We ran HSE06 on a neutral selenium self-interstitial in Sr₃SeF₃ [R-3, no. 148] (28-site supercell) and found that its computed widest DOS gap near the Fermi level EF is 2.116 eV and its computed energy separation between the highest filled and lowest empty states is 1.286 eV.
We ran HSE06 on Ca₃Fe₃Si₂SbO₁₄ [P321, no. 150] (remark: not the ground state) and found that its computed widest DOS gap near the Fermi level EF is 3.649 eV, its computed energy separation between the highest filled and lowest empty states is 3.649 eV and its maximum spin magnetic moment on a single atom is 4.185 Bohr magnetons.
When HgZn3S3Te [P3m1] is calculated with HISS, the computed widest DOS gap near the Fermi level EF is 1.094 eV and the computed energy separation between the highest filled and lowest empty states is 1.094 eV.
When neutral arsenic on the phosphorus site (next to 4 In) in In₅GaP₂As₄ [P3m1, no. 156] (36-site supercell) is calculated with HSE12s, the computed widest DOS gap near the Fermi level EF is 0.478 eV and the computed energy separation between the highest filled and lowest empty states is 0.478 eV.
We ran HSE06+D3(BJ) on HgZnSTe [P2, no. 3] and found that its computed widest DOS gap near the Fermi level EF is 1.263 eV and its computed energy separation between the highest filled and lowest empty states is 1.263 eV.
When an atomically thin sheet of CaPb₂Br₆ is calculated with HISS, the computed widest DOS gap near the Fermi level EF is 4.295 eV and the computed energy separation between the highest filled and lowest empty states is 4.295 eV.
We ran rev-vdW-DF2 on a tellurium atom occupying a selenium lattice site (site 2 of 2) in InSbSe [Cm, no. 8] (1/12 substitution) and found that its computed widest DOS gap near the Fermi level EF is 0.834 eV and its computed energy separation between the highest filled and lowest empty states is 0.834 eV.
We ran r2SCANh+SOC on HfFeIrGa [F-43m, no. 216] and found that its computed widest DOS gap near the Fermi level EF is 0.806 eV and its computed energy separation between the highest filled and lowest empty states is 0.806 eV.
We ran HSE06 on a bromine atom occupying an oxygen lattice site (next to 2 Ga and 1 Ta) in wolframite-type GaTaO₄ (1/16 substitution) (remark: doubtful: a missing or small moment may come from starting with too little spin, or none) and found that its computed widest DOS gap near the Fermi level EF is 3.856 eV and its computed energy separation between the highest filled and lowest empty states is 0.000 eV. Measurements on undoped GaTaO4 (P2/c) find a band gap of 4.61 eV (powder, diffuse reflectance).
When an arsenic atom occupying a selenium lattice site (site 2 of 2) in W₃Se₂Te₄ [P3m1, no. 156] (1/8 substitution) is calculated with HSE06 (remark: doubtful), the computed widest DOS gap near the Fermi level EF is 0.540 eV, the total magnetic moment per cell is 0.001 Bohr magnetons and the maximum spin magnetic moment on a single atom is 0.001 Bohr magnetons.
When Si substituting for As in Tl2CuAsO4 [P21] (1 in 4) is calculated with GW (G0W0 from HSE06), the computed widest DOS gap near the Fermi level EF is 3.506 eV and the computed energy separation between the highest filled and lowest empty states is 3.506 eV.
When CsIrS₂ [P6₃/mmc, no. 194] is calculated with CAM-B3LYP+SOC, the computed widest DOS gap near the Fermi level EF is 5.149 eV and the computed energy separation between the highest filled and lowest empty states is 5.149 eV.
When Cd₅HgSe₄Te₂ [Cm, no. 8] is calculated with r2SCAN-L, the computed widest DOS gap near the Fermi level EF is 0.434 eV and the computed energy separation between the highest filled and lowest empty states is 0.434 eV.
We ran r2SCAN+rVV10 on a palladium atom occupying an antimony lattice site (5-fold site) in stibnite Sb₂S₃ [Pnma, no. 62] (1/16 substitution) and found that its computed widest DOS gap near the Fermi level EF is 0.645 eV and its computed energy separation between the highest filled and lowest empty states is 0.645 eV. Measurements on undoped Sb2S3 (Pnma) find a band gap of 1.7 eV (0 K).
When post-perovskite MgGeO₃ is calculated with HISS, the computed widest DOS gap near the Fermi level EF is 5.972 eV and the computed energy separation between the highest filled and lowest empty states is 5.972 eV. Experimentally, MgGeO3 (Pbca) has an optical gap of 5.68 eV (polycrystal, 295 K, diffuse reflectance).
When an indium atom occupying a germanium lattice site in chalcopyrite ZnGeAs₂ (1/10 substitution) is calculated with HSE06, the computed widest DOS gap near the Fermi level EF is 0.959 eV and the computed energy separation between the highest filled and lowest empty states is 0.000 eV. As measured, undoped ZnGeAs2 (I-42d) has a band gap of 1.15 eV.
We ran PBEsol on a cadmium atom occupying a gallium lattice site (site 1 of 4) in Ga₄AlP₃As₂ [R3m, no. 160] (1/16 substitution) (remark: doubtful: the moment doesn't fit the electron count, so bands are partly filled on this k-mesh) and found that its computed widest DOS gap near the Fermi level EF is 0.829 eV and its computed energy separation between the highest filled and lowest empty states is 0.000 eV.
When a tantalum atom occupying a tungsten lattice site in Ba₂La₂ZnW₂O₁₂ [R-3, no. 148] (1/4 substitution) is calculated with PBE0, the computed widest DOS gap near the Fermi level EF is 4.230 eV, the computed energy separation between the highest filled and lowest empty states is 0.000 eV, the total magnetic moment per cell is 1 Bohr magnetons and the maximum spin magnetic moment on a single atom is 0.178 Bohr magnetons. Measurements on undoped Ba2La2ZnW2O12 (R-3) find a band gap of 3.75 eV (powder, diffuse reflectance).
We ran LDA on neutral aluminum on the phosphorus site in InAl₂NP₂ [I-4m2, no. 119] (30-site supercell) and found that its computed widest DOS gap near the Fermi level EF is 0.524 eV and its computed energy separation between the highest filled and lowest empty states is 0.055 eV.
We ran CAM-B3LYP on a palladium atom occupying a bismuth lattice site (6-fold site) in BiO₂ [P-1, no. 2] (1/12 substitution) (remark: doubtful) and found that its computed widest DOS gap near the Fermi level EF is 2.073 eV. In experiments on undoped BiO2 (C2/c), the band gap is 2.0 eV (powder).
When neutral indium on the aluminum site in ScIn₂AlO₆ [R3, no. 146] (40-site supercell) is calculated with HSEsol, the computed widest DOS gap near the Fermi level EF is 4.284 eV and the computed energy separation between the highest filled and lowest empty states is 4.284 eV.
We ran PBEsol on a phosphorus atom occupying a nitrogen lattice site (site 2 of 2) in orthorhombic MgGeN₂ [Pna2₁, no. 33] (1/16 substitution) and found that its computed widest DOS gap near the Fermi level EF is 2.117 eV and its computed energy separation between the highest filled and lowest empty states is 2.117 eV. As measured, MgGeN2 (Pna21) has a band gap of 4.28 eV (film, optical transmittance).
We ran evGW0@r2SCAN on the neutral fluorine vacancy in Li₄HF₃ [Pm-3m, no. 221] (32-site supercell) (remark: doubtful) and found that its computed widest DOS gap near the Fermi level EF is 4.169 eV.
When Al₂Te₅ [C2/m, no. 12] is calculated with LDA, the computed widest DOS gap near the Fermi level EF is 0.838 eV and the computed energy separation between the highest filled and lowest empty states is 0.838 eV.